At the r²SCAN level, Ba2 Ca2 S1 Se1 Te2 (space group P-1, #2) (2 + 2 superlattice) shows a density ρ of 4.458 g/cm3, an average nearest-neighbor distance ⟨d_NN⟩ of 3.098 angstrom, a unit cell dimension a of 7.909 angstrom, a lattice parameter b of 7.911 angstrom, a c lattice constant of 9.093 angstrom and an average bond length from Se to its 6 closest atoms of 3.171 angstrom.
At the PBEsol level, Co1 Fe1 Ni2 (space group P4/mmm, #123) shows a density ρ of 9.119 g/cm3, an average nearest-neighbor distance ⟨d_NN⟩ of 2.440 angstrom, a unit cell dimension a of 3.451 angstrom, a c lattice constant of 3.550 angstrom and an average bond length from Co to its 12 closest atoms of 2.464 angstrom.
According to r²SCAN, Cu5 Mo1 Rh1 Ta1 (space group Amm2, #38) (1 + 1 superlattice) has a density ρ of 10.99 g/cm3, an average nearest-neighbor distance ⟨d_NN⟩ of 2.569 angstrom, a unit cell dimension a of 4.228 angstrom, a lattice parameter b of 5.502 angstrom, a c lattice constant of 9.064 angstrom and an average bond length from Mo to its 12 closest atoms of 2.652 angstrom.
According to r²SCAN, TiTaRe2Mo2 (space group Imm2) (1 + 1 superlattice) has a density ρ of 13.27 g/cm3, an average nearest-neighbor distance ⟨d_NN⟩ of 2.734 angstrom, a unit cell dimension a of 5.164 angstrom, a lattice parameter b of 5.243 angstrom, a c lattice constant of 7.334 angstrom and an average bond length from Re to its 6 closest atoms of 2.605 angstrom.
According to r²SCAN, Co2 Cu1 Ni2 Pt1 Si6 (space group Pm, #6) (1 + 1 superlattice) has a density ρ of 6.941 g/cm3, an average nearest-neighbor distance ⟨d_NN⟩ of 2.295 angstrom, a unit cell dimension a of 6.535 angstrom, a lattice parameter b of 3.744 angstrom, a c lattice constant of 6.845 angstrom and an interaxial angle β in the conventional cell of 108.9 degrees.
According to r²SCAN, HfZrTiN (space group Cm) (2 + 2 superlattice) has a density ρ of 8.391 g/cm3, an average nearest-neighbor distance ⟨d_NN⟩ of 2.186 angstrom, a unit cell dimension a of 16.31 angstrom, a lattice parameter b of 3.172 angstrom, a c lattice constant of 10.15 angstrom and an interaxial angle β in the conventional cell of 90.04 degrees.
At the r²SCAN level, Ge1 Hf1 Ni1 (space group P-6m2, #187) shows a density ρ of 11.27 g/cm3, an average nearest-neighbor distance ⟨d_NN⟩ of 2.505 angstrom, a unit cell dimension a of 4.050 angstrom, a c lattice constant of 3.214 angstrom and an average bond length from Hf to its 14 closest atoms of 2.891 angstrom.
According to r²SCAN, TaVPd (space group P4mm) (1 + 1 superlattice) has a density ρ of 12.12 g/cm3, an average nearest-neighbor distance ⟨d_NN⟩ of 2.664 angstrom, a unit cell dimension a of 3.169 angstrom, a c lattice constant of 9.234 angstrom, an average bond length from Ta to its 14 closest atoms of 2.905 angstrom and an average bond length from V to its 14 closest atoms of 2.891 angstrom.
According to PBEsol, Pd2TeSeS2 (space group P21) (4 + 4 superlattice) has a density ρ of 6.349 g/cm3, an average nearest-neighbor distance ⟨d_NN⟩ of 2.331 angstrom, a unit cell dimension a of 7.605 angstrom, a lattice parameter b of 5.834 angstrom, a c lattice constant of 11.40 angstrom and an interaxial angle β in the conventional cell of 90.20 degrees.
According to r²SCAN, Cu3 Mg2 Pt1 (space group R-3m, #166) has a density ρ of 8.208 g/cm3, an average nearest-neighbor distance ⟨d_NN⟩ of 2.590 angstrom, a unit cell dimension a of 4.850 angstrom, a c lattice constant of 12.94 angstrom and an average bond length from Pt to its 12 closest atoms of 2.709 angstrom.
At the PBEsol level, Ti2Co4CuRh (space group P4/mmm) (1 + 1 superlattice) shows a density ρ of 8.892 g/cm3, an average nearest-neighbor distance ⟨d_NN⟩ of 2.512 angstrom, a unit cell dimension a of 3.638 angstrom, a c lattice constant of 7.025 angstrom, an average bond length from Cu to its 12 closest atoms of 2.520 angstrom and an average bond length from Rh to its 12 closest atoms of 2.566 angstrom.
When Ge1 Ir1 (Pnma) is measured, a = 5.6, b = 3.494, c = 6.287 Å (295 K, powder X-ray diffraction, on the paper's own axes). According to r²SCAN, Ge1 Ir1 (space group Pnma, #62) has a density ρ of 14.04 g/cm3, an average nearest-neighbor distance ⟨d_NN⟩ of 2.484 angstrom, a unit cell dimension a of 5.580 angstrom, a lattice parameter b of 3.566 angstrom, a c lattice constant of 6.296 angstrom and an average bond length from Ir to its 10 closest atoms of 2.725 angstrom.
At the r²SCAN level, Co1 Cu1 F4 (space group P-421m, #113) (2 + 2 superlattice) shows a density ρ of 4.875 g/cm3, an average nearest-neighbor distance ⟨d_NN⟩ of 1.931 angstrom, a unit cell dimension a of 4.577 angstrom, a c lattice constant of 6.453 angstrom, an average bond length from Cu to its 6 closest atoms of 2.058 angstrom and an average bond length from Co to its 6 closest atoms of 1.998 angstrom.
At the HSE06 level, Ag1 Cu1 O4 Y2 (space group P-3m1, #164) (2 + 2 superlattice) shows a density ρ of 5.391 g/cm3, an average nearest-neighbor distance ⟨d_NN⟩ of 2.026 angstrom, a unit cell dimension a of 3.513 angstrom, a c lattice constant of 23.82 angstrom, an average bond length from Cu to its 2 closest atoms of 1.825 angstrom and an average bond length from Ag to its 2 closest atoms of 2.060 angstrom.
According to r²SCAN, Cd1 Mg1 Te2 (space group Pmmn, #59) (2 + 2 superlattice) has a density ρ of 5.956 g/cm3, an average nearest-neighbor distance ⟨d_NN⟩ of 2.984 angstrom, a unit cell dimension a of 4.264 angstrom, a lattice parameter b of 6.004 angstrom, a c lattice constant of 8.536 angstrom and an average bond length from Cd to its 6 closest atoms of 3.035 angstrom.
According to r²SCAN, Hf1 In1 N2 (space group P4/mmm, #123) (3 + 3 superlattice) has a density ρ of 10.94 g/cm3, an average nearest-neighbor distance ⟨d_NN⟩ of 2.263 angstrom, a unit cell dimension a of 3.227 angstrom, a c lattice constant of 14.05 angstrom, an average bond length from Hf to its 6 closest atoms of 2.288 angstrom and an average bond length from In to its 6 closest atoms of 2.317 angstrom.
At the r²SCAN level, Hf1 Sc3 (space group P21/m, #11) shows a density ρ of 5.405 g/cm3, an average nearest-neighbor distance ⟨d_NN⟩ of 3.123 angstrom, a unit cell dimension a of 7.653 angstrom, a lattice parameter b of 3.269 angstrom, a c lattice constant of 7.739 angstrom and an interaxial angle β in the conventional cell of 96.03 degrees.
According to HSE06, Nb1 O4 Sc1 (space group P21212, #18) has a density ρ of 4.817 g/cm3, an average nearest-neighbor distance ⟨d_NN⟩ of 1.985 angstrom, a unit cell dimension a of 4.723 angstrom, a lattice parameter b of 5.151 angstrom, a c lattice constant of 5.720 angstrom and an average bond length from Sc to its 4 closest atoms of 2.053 angstrom.
According to r²SCAN, Ta2Nb2C3 (space group R-3m) (2 + 2 superlattice) has a density ρ of 11.17 g/cm3, an average nearest-neighbor distance ⟨d_NN⟩ of 2.201 angstrom, a unit cell dimension a of 3.144 angstrom, a c lattice constant of 30.43 angstrom, an average bond length from Ta to its 3 closest atoms of 2.217 angstrom and an average bond length from Nb to its 3 closest atoms of 2.181 angstrom.
According to PBEsol, Co4 Ga1 Mn2 Si1 (space group P4/mmm, #123) (1 + 1 superlattice) has a density ρ of 8.409 g/cm3, an average nearest-neighbor distance ⟨d_NN⟩ of 2.407 angstrom, a unit cell dimension a of 3.948 angstrom, a c lattice constant of 5.618 angstrom, an average bond length from Ga to its 8 closest atoms of 2.455 angstrom and an average bond length from Si to its 8 closest atoms of 2.391 angstrom.
According to r²SCAN, As2 Mo1 Nb1 (space group C2, #5) (3 + 3 superlattice) has a density ρ of 8.347 g/cm3, an average nearest-neighbor distance ⟨d_NN⟩ of 2.565 angstrom, a unit cell dimension a of 4.828 angstrom, a lattice parameter b of 11.57 angstrom, a c lattice constant of 7.619 angstrom and an interaxial angle β in the conventional cell of 108.2 degrees.
According to r²SCAN, Ge1 Ni1 Pt1 (space group P4/nmm, #129) has a density ρ of 13.30 g/cm3, an average nearest-neighbor distance ⟨d_NN⟩ of 2.392 angstrom, a unit cell dimension a of 3.641 angstrom, a c lattice constant of 6.150 angstrom and an average bond length from Pt to its 13 closest atoms of 2.844 angstrom.
At the PBEsol level, Al4 Mn2 Ni1 Pd1 (space group Pmmm, #47) (1 + 1 superlattice) shows a density ρ of 6.213 g/cm3, an average nearest-neighbor distance ⟨d_NN⟩ of 2.548 angstrom, a unit cell dimension a of 2.810 angstrom, a lattice parameter b of 5.624 angstrom, a c lattice constant of 6.476 angstrom and an average bond length from Pd to its 12 closest atoms of 2.663 angstrom.
According to r2SCAN+D3(BJ), HfZrSn2S8 (space group P21/m) (2 + 2 superlattice) has a density ρ of 4.606 g/cm3, an average nearest-neighbor distance ⟨d_NN⟩ of 2.548 angstrom, a unit cell dimension a of 6.383 angstrom, a lattice parameter b of 3.644 angstrom, a c lattice constant of 23.67 angstrom and an interaxial angle β in the conventional cell of 91.12 degrees.
At the r²SCAN level, NbAsP (space group P2/c) (2 + 2 superlattice) shows a density ρ of 6.427 g/cm3, an average nearest-neighbor distance ⟨d_NN⟩ of 2.523 angstrom, a unit cell dimension a of 7.693 angstrom, a lattice parameter b of 6.720 angstrom, a c lattice constant of 9.119 angstrom and an interaxial angle β in the conventional cell of 119.3 degrees.
At the r²SCAN level, Ge1 La1 Ni1 Sn1 (space group Cmcm, #63) shows a density ρ of 7.496 g/cm3, an average nearest-neighbor distance ⟨d_NN⟩ of 2.642 angstrom, a unit cell dimension a of 4.403 angstrom, a lattice parameter b of 17.67 angstrom, a c lattice constant of 4.429 angstrom and an average bond length from Ge to its 4 closest atoms of 2.433 angstrom.
At the PBEsol level, Ge1 Nd1 Pt2 Si1 (space group I4mm, #107) (1 + 1 superlattice) shows a density ρ of 11.82 g/cm3, an average nearest-neighbor distance ⟨d_NN⟩ of 2.575 angstrom, a unit cell dimension a of 4.175 angstrom, a c lattice constant of 10.23 angstrom, an average bond length from Si to its 5 closest atoms of 2.426 angstrom and an average bond length from Ge to its 5 closest atoms of 2.521 angstrom.
At the r²SCAN level, Au2 La1 O4 Y1 (space group P-3m1, #164) (1 + 1 superlattice) shows a density ρ of 7.921 g/cm3, an average nearest-neighbor distance ⟨d_NN⟩ of 2.100 angstrom, a unit cell dimension a of 3.720 angstrom, a c lattice constant of 12.00 angstrom, an average bond length from Y to its 6 closest atoms of 2.332 angstrom and an average bond length from La to its 6 closest atoms of 2.397 angstrom.
According to r2SCAN+D3(BJ), Nb1 S1 Se1 (space group R-3m, #166) (2 + 2 superlattice) has a density ρ of 5.388 g/cm3, an average nearest-neighbor distance ⟨d_NN⟩ of 2.535 angstrom, a unit cell dimension a of 3.416 angstrom, a c lattice constant of 37.31 angstrom, an average bond length from S to its 3 closest atoms of 2.482 angstrom and an average bond length from Se to its 3 closest atoms of 2.587 angstrom.
At the r²SCAN level, Ba1 Ge2 Ni2 Si2 Sr1 Zn2 (space group P2, #3) (2 + 2 superlattice) shows a density ρ of 5.956 g/cm3, an average nearest-neighbor distance ⟨d_NN⟩ of 2.606 angstrom, a unit cell dimension a of 5.990 angstrom, a lattice parameter b of 12.08 angstrom, a c lattice constant of 5.993 angstrom and an interaxial angle β in the conventional cell of 119.9 degrees.
According to r²SCAN, KFeO3 (space group Pm-3m) has a density ρ of 4.256 g/cm3, an average nearest-neighbor distance ⟨d_NN⟩ of 2.069 angstrom, a unit cell dimension a of 3.821 angstrom and an average bond length from Fe to its 6 closest atoms of 1.910 angstrom.
According to HSE06, HfTiFe3As2 (space group R3m) (1 + 1 superlattice) has a density ρ of 9.737 g/cm3, an average nearest-neighbor distance ⟨d_NN⟩ of 2.443 angstrom, a unit cell dimension a of 4.019 angstrom, a c lattice constant of 19.89 angstrom, an average bond length from Ti to its 11 closest atoms of 2.589 angstrom and an average bond length from Hf to its 11 closest atoms of 2.703 angstrom.